Computed values

Tl3AsSeS2 (#8) was studied in r²SCAN+rVV10, where its volume per atom equals 27.4 Å3/atom.
Within HSE, magnesium aluminate spinel (-1% (110) biaxial strain) is found to have a volume per atom of 9.3 Å3/atom. Experiment gives unstrained MgAl2O4 (Fd-3m) a volume of 9.42 Å³/atom (diffraction).
Cu2CdGeTe4 (I-42m) (+2.4% biaxial strain in the (001) plane, other dimensions held) was studied in LDA, where its energy relative to the unstrained structure equals 11.60 meV atom⁻¹ and its average in-plane stress (tensile positive) equals 2.740 GPa.
Within LDA, carbon ditelluride (CTe2) (#205) is found to have a calculated band gap E_g of 1.33 eV.
MnFe4Co3 (#25) was studied in MEAM (force field), where its shear modulus (VRH average) equals 69.07 GPa, its modulus of elasticity (Hill average) equals 186.1 GPa, its Poisson's ratio (Hill) equals 0.347, its longitudinal wave velocity of the polycrystalline aggregate equals 6.026 km/s, its S-wave velocity of the polycrystalline material equals 2.916 km/s and its θ_D from the mean sound velocity equals 430.6 K.
Within r²SCAN+rVV10, La2Ni2O7 (#227) is found to have an E_form of -2.12 eV/atom.
URh2Si2 (#69) (+2.25% (110) biaxial strain) was studied in PBEsol+SOC, where its net magnetization equals 0.00 Bohr magnetons per atom.
Ni3Au2CuSn2 (Pm) (+2.4% uniaxial strain along [100]) was studied in HSE, where its calculated band gap E_g equals 0.00 eV.
Pt3Pd2In (#70) (at p = 10 GPa) was studied in GGA-PBEsol, where its calculated band gap E_g equals 0.00 eV.
Within optPBE-vdW, K2CaHfSe4 (#10) is found to have a volume per atom of 28.2 Å3/atom.
Within MACE-MPA-0 (machine-learned potential), CoNi2Rh3Al6 (Pm) is found to have a shear modulus (VRH average) of 87.89 GPa, a modulus of elasticity (Hill average) of 227.9 GPa, a Poisson's ratio (Hill) of 0.296, a longitudinal wave velocity of the polycrystalline aggregate of 6.585 km/s, a S-wave velocity of the polycrystalline material of 3.542 km/s and a θ_D from the mean sound velocity of 503.6 K.
Within WC, FeCo4Pt (F-43m) is found to have a net magnetization of 1.67 Bohr magnetons per atom.
C2H6Cl5TaTe (#36) was studied in r²SCAN+rVV10, where its volume per atom equals 17.3 Å3/atom. Measurements on C2H6Cl5TaTe (Cmc21) find a volume of 17.25 Å³/atom (100 K, diffraction).
B4N2PSb (#8) was studied in PET-OMat-S (machine-learned potential), where its volume per atom equals 11.5 Å3/atom.
Within LDA, Na3WO4 (#121) (remark: doubtful: a missing or small moment may come from starting with too little spin, or none) is found to have a calculated band gap E_g of 0.00 eV.
Within HSE, Pd6Au5In (#10) (lattice parameters set to Pd6Au5Ag values) is found to have a calculated band gap E_g of 0.00 eV.
Within r²SCAN, Hf2CSb (#194) is found to have a volume per atom of 17.3 Å3/atom.
LiZrCoPb (#93) was studied in HSE (remark: doubtful: it includes the strain energy of another functional's geometry), where its energy relative to the F-43m ordering equals 6.615 meV atom⁻¹.
HfNiGe (P-62m) was studied in r²SCAN, where its density ρ equals 11.35 g cm⁻³, its mean nearest-neighbor separation equals 2.539 Å, its lattice constant a equals 6.428 Å, its lattice parameter c equals 3.801 Å and its minimum nearest-neighbour distance for Ni equals 2.455 Å.
RuPt6Ni (#123) (lattice parameters set to RuIr6Ni values) was studied in GGA-PBEsol (remark: doubtful), where its maximum site-projected spin moment equals 0.354 μB.
TaW3S8 (P-6m2) was studied in LDA (remark: doubtful: it includes the strain energy of another functional's geometry), where its E_form equals -1.07 eV/atom.
Within LDA+U+SOC, KVS2O8 (#12) is found to have a maximum site-projected spin moment of 1.867 μB and a maximum absolute local orbital moment of 0.131 μB.
Within r²SCAN, CrCu5 (Cmmm) is found to have a net magnetization of 0.68 Bohr magnetons per atom.
Within GGA-PBEsol, Ti3Pt12Cu (#123) is found to have an E_form of -0.72 eV/atom.